{"compound": "Br2 Cl4 Cs1 In1 Zn1", "space_group": "C2", "method": "r²SCAN", "average volume per atom [A^3/atom]": 33.4}
{"compound": "Mo1 Si2 Ti3", "space_group": "Fmm2", "method": "PET-MAD-S 1.6 (machine-learned potential)", "compression modulus [GPa]": 145}
{"compound": "scheelite-type calcium tungsten oxide", "lab value": "shear modulus = 37.23 GPa (tetragonal, 293 K, Hill average of measured adiabatic single-crystal elastic constants), Young's modulus = 96 GPa, C11 = 152.3 GPa (1.5 K, ultrasound velocities), C12 = 65.2 GPa (1.5 K, ultrasound velocities), C13 = 56.17 GPa (300 K, ultrasound velocities)", "method": "r²SCAN", "Voigt–Reuss–Hill shear modulus [GPa]": 38.07, "VRH Young's modulus [GPa]": 99.37, "elastic constant C11 [GPa]": 152.3, "elastic constant C12 [GPa]": 68.38, "elastic constant C13 [GPa]": 47.98}
{"compound": "Ca1 Cs2 Mg1 Se6 Y2", "space_group": "Amm2", "method": "HSE", "calculated minimum direct energy gap [eV]": 3.450}
{"compound": "Ge2 Nb1 Ta1 Zr2", "space_group": "Immm", "method": "optB88-vdW", "average volume per atom [A^3/atom]": 18.9}
{"compound": "B1 Ga1 Ta1", "space_group": "P2₁/m", "method": "MACE-MPA-0 (machine-learned potential)", "highest Γ-point phonon frequency of the simulation cell [1/cm]": 745.6}
{"compound": "Se2 Te4 W3", "space_group": "P6̄m2", "system": "uniaxial strain ∥ [0001]: -2.4%", "method": "HSE", "calculated band gap [eV]": 0.60}
{"compound": "Ca6 S1 Se4 Te1", "space_group": "C2/m", "method": "SOGGA11", "mean clamped-ion dielectric constant": 5.733, "orientationally averaged refractive index in the long-wavelength limit": 2.394}
{"compound": "GeSi2", "space_group": "I41/amd", "system": "at 1 GPa", "method": "r²SCAN", "ΔV/V0 [%]": -1.090}
{"compound": "Pb1 S2 Se1 Sn2", "space_group": "Cmc2₁", "method": "r²SCAN", "average volume per atom [A^3/atom]": 28.0}
{"compound": "Cd1 Ga2 Hf1 O6", "space_group": "P3̄m1", "method": "SevenNet-l3i5+D3(BJ) (machine-learned potential)", "elastic constant C44 [GPa]": 62.83, "Poisson's ratio (Voigt–Reuss–Hill average)": 0.354}
{"compound": "hexagonal zinc(II) selenide", "lab value": "band gap = 2.8 eV (wurtzite, 300 K, direct)", "method": "v2-sregTM", "calculated band gap [eV]": 1.71}
{"compound": "As1 Cu3 Se2 Te2", "space_group": "C2", "system": "uniaxial strain ∥ [001]: +1%", "method": "HSEsol+SOC", "calculated band gap [eV]": 0.00}
{"compound": "Fe1 P1 Pt1", "space_group": "P4/nmm", "method": "HSE", "average volume per atom [A^3/atom]": 12.5}
{"compound": "AlGa3PAsSb2", "space_group": "Pm", "method": "SevenNet-0 (machine-learned potential)", "compression modulus [GPa]": 51}
{"compound": "ilmenite-type MnNiO3", "space_group": "R-3", "system": "-2% biaxial strain in the (0001) plane", "lab value": "MnNiO3 (rhombohedral, R-3): band gap = 2.2 eV (nanostructure, UV-visible absorption)", "method": "r²SCAN", "calculated band gap [eV]": 1.83}
{"compound": "Ga1 Mg2 Si1", "space_group": "Amm2", "system": "uniaxial strain ∥ [100]: -2.25%", "method": "HSE", "average volume per atom [A^3/atom]": 19.1}
{"compound": "RuNiAl2", "space_group": "Fm-3m", "method": "LDA (VWN)", "electronic DOS in a window of about ±0.2 eV centered on the Fermi energy [states/eV per atom]": 0.404, "mean magnitude of the group velocity on the Fermi surface [10⁵ m/s]": 4.526}
{"compound": "Ca5VO6", "space_group": "C2/m", "system": "+2% uniaxial strain along [010]", "method": "r²SCAN", "remark": "not the ground state", "lowest zone-center optical phonon frequency (negative if imaginary) [1/cm]": 183.8}
{"compound": "Ag2 Br6 Ge1 Sn1", "space_group": "R3", "system": "uniaxial strain ∥ [0001]: -3%", "method": "GGA-PBEsol", "calculated minimum direct energy gap [eV]": 2.071}
{"compound": "In1 Mg1 Ni1 Sc2", "space_group": "Cmcm", "method": "TM", "average volume per atom [A^3/atom]": 19.4}
{"compound": "Ga1 Gd1 Ir3 Y1", "space_group": "R3m", "system": "under 8 GPa pressure", "method": "r²SCAN", "lowest zone-center optical phonon frequency (negative if imaginary) [1/cm]": 57.85}
{"compound": "HfAuZn2", "space_group": "F-43m", "method": "GGA-PBEsol", "electronic DOS in a window of about ±0.2 eV centered on the Fermi energy [states/eV per atom]": 0.340, "mean magnitude of the group velocity on the Fermi surface [10⁵ m/s]": 6.855}
{"compound": "K3AgC4N4", "space_group": "R3c", "method": "GGA-PBEsol", "elastic constant C33 [GPa]": 29.82, "elastic constant C44 [GPa]": 4.39, "Poisson's ratio (Voigt–Reuss–Hill average)": 0.348, "polycrystalline longitudinal elastic wave velocity vl [km s⁻¹]": 3.031, "polycrystalline shear wave velocity [km s⁻¹]": 1.462, "Debye temperature from elastic constants [K]": 179.6}